Simulation summary

GGA-PBEsol run on rhombohedral TlGaPAs (R3m, no. 160), fixed InGaPAs cell (remark: without LO-TO splitting) finished: top optical phonon = 358 cm-1
PET-OMat-S (machine-learned potential) run on trigonal MoRuIrO₆ (P3m1, no. 156), under biaxial strain of -0.5% in the (0001) plane (remark: without LO-TO splitting) finished: top optical phonon = 596 cm-1
LDA run on orthorhombic Rb₃CuI₂ (Immm, no. 71), under biaxial strain of +1.5% in the (001) plane (remark: without LO-TO splitting) finished: top optical phonon = 91 cm-1
SevenNet-l3i5 (machine-learned potential) run on tetragonal KAcPb₂Se₄ (I4/mmm, no. 139) (remark: without LO-TO splitting) finished: top optical phonon = 170 cm-1
vdW-DF2 run on tetragonal Au₂ZnSiS₄ (I4̄2m, no. 121) (remark: without LO-TO splitting) finished: top optical phonon = 430 cm-1
optB88-vdW run on tetragonal TaTe₄ (P4/mcc, no. 124) (remark: without LO-TO splitting) finished: top optical phonon = 171 cm-1
r²SCAN run on chalcopyrite BeSiN₂, under biaxial strain of +1% in the (110) plane (remark: without LO-TO splitting) finished: top optical phonon = 888 cm-1
GGA-PBEsol run on monoclinic ordered Sn₀.₁₂₅Si₀.₃₇₅Ge₀.₅ (Pm, no. 6) (remark: without LO-TO splitting) finished: top optical phonon = 453 cm-1
HSE run on tetragonal RhNi₂Ag₃ (P4/mmm, no. 123) (remark: doubtful; without LO-TO splitting) finished: top optical phonon = 200 cm-1
GGA-PBEsol run on orthorhombic ordered AlAs₀.₇₅Sb₀.₂₅ (Pmm2, no. 25), at 1.5 GPa (remark: without LO-TO splitting) finished: top optical phonon = 378 cm-1
HSE run on monoclinic NaY₂AgSe₄ (P2/m, no. 10), -3% uniaxial strain parallel to [010] (remark: without LO-TO splitting) finished: top optical phonon = 226 cm-1
GGA-PBEsol run on orthorhombic Ti₅VNiPd (Pmm2, no. 25) (remark: without LO-TO splitting) finished: top optical phonon = 321 cm-1
HSE run on cubic Ir₃Rh (Pm3̄m, no. 221) (remark: without LO-TO splitting) finished: top optical phonon = 220 cm-1
AM05 run on cubic RbNa₂As (Fm3̄m, no. 225) (remark: without LO-TO splitting) finished: top optical phonon = 145 cm-1
rVV10 run on monoclinic VMoNbS₆ (Cm, no. 8) (remark: without LO-TO splitting) finished: top optical phonon = 392 cm-1
GGA-PBEsol run on tetragonal ScZrTi₂P₂ (I4mm, no. 107) (remark: without LO-TO splitting) finished: top optical phonon = 362 cm-1
r²SCAN run on rhombohedral CsVCl₆ (R3̄, no. 148) (remark: without LO-TO splitting) finished: top optical phonon = 345 cm-1
r²SCAN run on SrVF6 (R-3m), on the lattice of BaVF6 (remark: without LO-TO splitting) finished: top optical phonon = 606 cm-1
PET-OMAD-S (machine-learned potential) run on rhombohedral Ni₃C, under biaxial strain of +1% in the (101̄0) plane (remark: without LO-TO splitting) finished: top optical phonon = 704 cm-1
r²SCAN run on monoclinic Bi₂Te₂Se (P2₁/m, no. 11) (remark: without LO-TO splitting) finished: top optical phonon = 162 cm-1; vs expt.: Bi2Te2Se (R-3m): highest zone-centre phonon = 154.7 cm⁻¹ (4 K, Raman scattering)
r²SCAN run on orthorhombic ordered Cd₀.₈Zn₀.₂S₀.₈Te₀.₂ (Imm2, no. 44) (remark: without LO-TO splitting) finished: top optical phonon = 286 cm-1
WC run on RbMgH2F (P4/mmm) (remark: without LO-TO splitting) finished: top optical phonon = 1127 cm-1
r²SCAN run on tetragonal GdCoSi (P4/nmm, no. 129) (remark: without LO-TO splitting) finished: top optical phonon = 372 cm-1
r²SCAN run on C54 TiSi₂ (Fddd, no. 70) (remark: without LO-TO splitting) finished: top optical phonon = 438 cm-1
r²SCAN run on orthorhombic HfTa₂C₂ (Immm, no. 71) (remark: without LO-TO splitting) finished: top optical phonon = 649 cm-1
HISS run on orthorhombic MoAl (Cmcm, no. 63) (remark: without LO-TO splitting) finished: top optical phonon = 416 cm-1
SevenNet-0 (machine-learned potential) run on BeCd3SeTe3 (R3m) (remark: without LO-TO splitting) finished: top optical phonon = 451 cm-1
HSE run on orthorhombic CuSi (Immm, no. 71), at 7.5 GPa (remark: without LO-TO splitting) finished: top optical phonon = 472 cm-1
GGA-PBEsol run on tetragonal AgCu₂PS₄ (I4̄2m, no. 121) (remark: without LO-TO splitting) finished: top optical phonon = 468 cm-1
HSE12s run on orthorhombic In₃SbSe₂ (Immm, no. 71), at 0.5 GPa (remark: without LO-TO splitting) finished: top optical phonon = 165 cm-1
LDA run on rhombohedral SnZnTe₂ (R3m, no. 160), at 1 GPa (remark: without LO-TO splitting) finished: top optical phonon = 210 cm-1
GGA-PBEsol run on orthorhombic BaCd₂F₆ (Immm, no. 71) (remark: without LO-TO splitting) finished: top optical phonon = 374 cm-1